* Sb3Se2 (space group R-3m), -2.4% biaxial strain in the (0001) plane: HSE06 density of states N(E) averaged over approximately E_F ± 0.2 eV 0.521 states/eV per atom, direction-averaged in-plane stress σ_ip (positive for tension) -1.815 GPa
* rhombohedral Ge2Te3 (space group No. 166): r2SCAN density of states N(E) averaged over approximately E_F ± 0.2 eV 0.529 states/eV per atom
* orthorhombic WVCN (space group No. 31): LAK (remark: doubtful: it includes the strain energy of another functional's geometry) formation energy -0.61 eV/atom
* rhombohedral SnMgBr6 (space group No. 148): HSE06 calculated E_g 2.29 eV
* Mg2Sc6NO (space group Fm-3m): WC volume 17.8 Å³ per atom
* monoclinic AlAgSTe (space group No. 9): PET-MAD-S 1.6 (machine-learned potential) compression modulus 52 GPa
* cuprite copper(I) oxide: r2SCAN (remark: without LO-TO splitting) highest-frequency Γ mode without LO–TO splitting 646 1/cm [experiment: highest zone-centre phonon = 605 cm⁻¹ (cuprite, single crystal, infrared reflectance with Kramers-Kronig transformation)]
* cubic Cu4IrTa (space group No. 216): PBEsol compression modulus 238 GPa
* NiPtAl2 (space group P4/mmm), -1.6% uniaxial strain along [001]: HSE06 volume 13.2 Å³ per atom
* tetragonal Mg2NaRbAs2 (space group No. 99), on the lattice of KNaMg2As2: PBEsol (remark: doubtful) low-frequency dielectric constant 14.8
* Sr4PtAu (space group P4/mmm): r2SCAN volume 35.1 Å³ per atom
* hexagonal Ga2Rh3Ca (space group No. 191): LDA (VWN) (remark: doubtful) density of states N(E) averaged over approximately E_F ± 0.2 eV 0.516 states/eV per atom
* triclinic WMo3O12 (space group No. 1), -3% biaxial strain in the (001) plane: HSE06 calculated E_g 2.92 eV
* monoclinic Al3InN3P (space group No. 6), -2.25% biaxial strain in the (001) plane: r2SCAN a-axis length 5.456 Å, cell length b 3.289 Å, lattice constant c 5.935 Å, D_calc 4.190 g/cm³, mean NN distance 1.953 Å, distance from phosphorus to the closest atom in its first coordination shell 2.239 Å
* hexagonal AgRbTe (space group No. 187): HSE06 volume 35.4 Å³ per atom
* monoclinic SiGe5P8 (space group No. 9): r2SCAN average electron effective mass 0.42 mₑ